When magnesium cadmium zinc oxide (MgCd₂Zn₄O₇) (space group Cm, no. 8) ((001) biaxial strain, ε = +0.5%) is calculated with r2SCAN, the average volume per atom is 11 A^3/atom.
We ran PBEsol on strontium manganese lead telluride (Sr₂MnPbTe₄) (space group P2/m, no. 10) and found that its compression modulus is 42 GPa.
When the La-Sc-Rh-Zn compound La₂ScRhZn₂ (space group I4/mmm, no. 139) is calculated with r2SCAN (remark: doubtful: the cell and its end members may not have kept one structure), the energy of mixing ΔE_mix (reference states: Sc₃RhZn₂ and La₃RhZn₂, both in space group P4/mmm) is 78.50 meV per atom.
When copper thallium telluride (CuTlTe₂) (space group I4̄2d, no. 122) (ε_biax = -1.5% in the (001) plane, all other strains zero) is calculated with PET-MAD-S 1.6 (machine-learned potential), the lowest zone-center optical phonon frequency (negative if imaginary) is 40.86 1/cm.
We ran r2SCAN on the Y-Zr-Cu-In compound YZrCu₂In₂ (space group P6̄m2, no. 187) and found that its enthalpy of formation is -0.4 eV atom⁻¹.
We ran HSE06 on lanthanum yttrium molybdenum nitride (LaYMo₂N₆) (space group Pm, no. 6) (uniaxially strained by +1.2% along [001]) and found that its calculated energy band gap is 2.2 eV.
When the Hf-Cu compound HfCu (space group Pmma, no. 51) is calculated with PET-OMAD-S (machine-learned potential) (remark: doubtful), the compression modulus is 126 GPa.
We ran r2SCAN+D3(BJ) on titanium fluoride (TiF) (space group R3̄m, no. 166) ((0001) biaxial strain, ε = -1%) (remark: without LO-TO splitting) and found that its highest optical phonon frequency at Γ is 548 1/cm.
We ran MACE-MPA-0 (machine-learned potential) on the La-Ni-Pt-Bi compound La₂NiPtBi₂ (space group P4̄m2, no. 115) and found that its average volume per atom is 27 A^3/atom.
We ran SG4 on beryllium zinc sulfide (BeZnS₂) (space group Pmc2₁, no. 26) and found that its lowest zone-center optical phonon frequency (negative if imaginary) is 73.42 1/cm.
We ran PBEsol on the Mg-La-Cu-Au compound MgLaCuAu (space group R3m, no. 160) and found that its directionally averaged resistivity–mean free path product is 11.48 10⁻¹⁶ Ω m², its (ρλ)_ab is 9.401 10⁻¹⁶ Ω m², its ρ_0 × λ (∥ c) is 20.56 10⁻¹⁶ Ω m², its VRH Poisson's ratio is 0.325, its aggregate compressional wave velocity V_P is 3.594 km/s and its aggregate shear-wave velocity V_S is 1.831 km/s.
When ordered TaGe₀.₇₅Sn₀.₂₅ (space group R3m, no. 160) is calculated with PBEsol (remark: doubtful: the cell is unstable against strain in DFT), the elastic modulus C11 is 167.5 GPa, the elastic modulus C12 is 171.5 GPa, the elastic modulus C13 is 61.60 GPa, the elastic modulus C33 is 127.2 GPa and the elastic modulus C44 is 9.16 GPa.
We ran r2SCAN+D3(BJ)+SOC on Y3Li2Ag (space group P4/mmm) and found that its calculated energy band gap is 0.0 eV.
We ran HSE12s+SOC on tantalum zirconium carbide (TaZrC₂) (space group Pmmn, no. 59) (lattice parameters set to TaNbC₂ values) and found that its calculated energy band gap is 0.0 eV.
We ran HSE06 on LiScCuAl (space group F-43m) and found that its lowest zone-center optical phonon frequency (negative if imaginary) is 193.5 1/cm.
We ran WC on Al2 C1 O1 (space group R3̄m, no. 166) and found that its calculated energy band gap is 0.6 eV.
When strontium europium iridium germanide (SrEuIr₄Ge₄) (space group Cmmm, no. 65) is calculated with HSE06, the enthalpy of formation is -0.8 eV atom⁻¹.
When cobalt gallium germanide (Co₂GaGe) (space group Fm3̄m, no. 225) ((001) biaxial strain, ε = +1.5%) is calculated with PBEsol, the density of states within about 0.2 eV of the Fermi energy is 0.424 states/eV per atom, the mean magnitude of the group velocity on the Fermi surface is 4.385 10⁵ m/s, the spin polarization P close to the Fermi level is 26.50 %, the largest single-site spin moment (m_max) is 0.645 Bohr magnetons, the E_strained − E_unstrained is 4.077 meV per atom and the average in-plane stress (tensile positive) is 3.680 GPa.
We ran r2SCAN on platinum palladium silicide (Pt₅PdSi₃) (space group Amm2, no. 38) and found that its average volume per atom is 14 A^3/atom.
Experiment gives unstrained As1 Cu3 S4 (Pmn21) a smallest direct gap of 1.44 eV (optical and photocurrent spectra). We ran HSE06 on As1 Cu3 S4 (space group P4̄3m, no. 215) ((001) biaxial strain, ε = +1.6%) (remark: doubtful) and found that its calculated E_g^dir is 0.816 eV.
We ran MACE-MPA-0 (machine-learned potential) on the Rh-Pd-Pt compound Rh₈PdPt (space group P4/m, no. 83) and found that its average volume per atom is 14 A^3/atom.
We ran PBE0 on cubic MnZrF₆ ((001) biaxial strain, ε = -0.5%) (remark: without LO-TO splitting) and found that its highest optical phonon frequency at Γ is 651 1/cm.
When K2SnF6 (space group P-31m) is calculated with r2SCAN (remark: without LO-TO splitting), the highest optical phonon frequency at Γ is 568 1/cm.
When the Ga-Pd-Cu compound GaPd₂Cu (space group Fm3̄m, no. 225) is calculated with LDA, the density of states within about 0.2 eV of the Fermi energy is 0.439 states/eV per atom and the mean magnitude of the group velocity on the Fermi surface is 6.944 10⁵ m/s.